Computed values

Formula & Symmetry & Case & Theory & Atomic volume [Å³ per atom] & experiment \\
\hline
Ag2 Al1 Zn5 & No. 55 & +1% (010) biaxial strain & PBEsol & 15.0 & - \\
B1 P1 & No. 194 & - & r2SCAN+rVV10 & 17.5 & B1 P1 (F-43m): volume 11.77 Å³/atom (diffraction) \\
Ir4Pt3 & Imm2 & - & PBEsol & 14.5 & - \\
Hf3 In2 & No. 166 & pressure: 0.5 GPa & LDA & 20.4 & - \\
Ca3Y & Cmmm & - & PBEsol & 37.1 & - \\
Al4 Co3 Pt1 & No. 123 & - & r2SCAN+rVV10 & 12.0 & - \\
Au1 K3 O2 Te1 Tl2 & No. 115 & - & TM & 28.3 & - \\
YCu2Si & Cmcm & - & vdW-DF3-opt2 & 16.0 & - \\
PdIn2 & I4/mcm & - & HSE12s & 20.6 & - \\
Al5 Bi7 Ga2 & No. 160 & - & PET-OMat-S (machine-learned potential) & 33.7 & - \\
S2 Te5 Zn7 & No. 160 & - & MACE-MPA-0 (machine-learned potential) & 27.1 & - \\
Sn1 Te1 & No. 139 & - & rVV10 & 34.8 & Sn1 Te1 (Fm-3m): volume 31.45 Å³/atom (diffraction) \\
Ca1 Ga2 S4 & No. 97 & - & r2SCAN & 22.2 & Ca1 Ga2 S4 (P21/c): volume 22.55 Å³/atom (270 K, diffraction) \\
Hf1 Mo1 N3 W1 & No. 44 & pressure: 2.5 GPa & r2SCAN & 11.1 & - \\
Ag2CO3 & P21/m & - & HSE06 & 13.6 & volume 12.57 Å³/atom (diffraction) \\
HfZr2Ti2O10 & R3m & at 5 GPa & PBEsol & 9.9 & - \\
P1 Ru1 Sb1 & No. 31 & - & PBEsol0 & 17.1 & - \\
As1 P2 Sb3 Sc6 & No. 12 & - & HSE06 & 22.0 & - \\
Cs1 Fe2 P2 & No. 139 & - & PBEsol & 19.7 & - \\
Cr1 N2 W1 & No. 25 & -0.8% (001) biaxial strain & r2SCAN & 9.1 & - \\
CO2 & Pa-3 & - & HSE06+D3 & 15.3 & volume 14.82 Å³/atom (150 K, diffraction) \\
chalcopyrite CdGeAs2 & I-42d & - & LAK & 26.8 & - \\
C1 Hf3 N3 Nb1 & No. 38 & - & r2SCAN & 11.6 & - \\
As1 In1 Na1 & No. 12 & -0.5% (001) biaxial strain & PET-MAD-S 1.6 (machine-learned potential) & 24.9 & - \\
γ-TeO$_2$ & - & - & SG4 & 15.1 & volume 15.23 Å³/atom (diffraction) \\
Fe5 Ni4 Pt4 & No. 87 & pressure: 2 GPa & MACE-MPA-0 (machine-learned potential) & 12.9 & - \\
Au2 Ge1 O3 & No. 9 & - & r2SCAN & 15.4 & - \\
Ge1 Pt1 Ta1 & No. 11 & - & MS-PBEl & 16.0 & - \\
PbZn2O3 & Immm & - & MACE-MPA-0 (machine-learned potential) & 13.2 & - \\
Be3HgSe4 & P-43m & - & HSE06 & 19.9 & - \\
TiNbRh2Cu & Ama2 & - & GAM & 16.0 & - \\
Al1 Au1 S2 & No. 122 & - & PBEsol & 20.4 & - \\